Compound, Symmetry, Case, lab value, Functional, Volume [Å3/atom]
YIn3, I4/mmm, -, YIn3 (Pm-3m): volume = 24.33 Å³/atom (diffraction), DFT-LDA, 23
VTa4MoC6, No. 164, -, -, MS-PBEl, 11
SrCuF4, No. 140, -, volume = 14.16 Å³/atom (diffraction), HSEsol, 14
Mg2Pt3Zn3, Amm2, -, -, DFT (PBEsol), 15
Ti2PtNiAl2, No. 187, -, -, EAM (force field), 16
Rb6Te2SeS, No. 143, -, -, DFT (PBEsol), 40
chalcopyrite CuBSe2, I-42d, -, -, WC, 17
B2NP, No. 115, -1.2% equibiaxial strain in (110), -, GFN1-xTB (tight binding), 9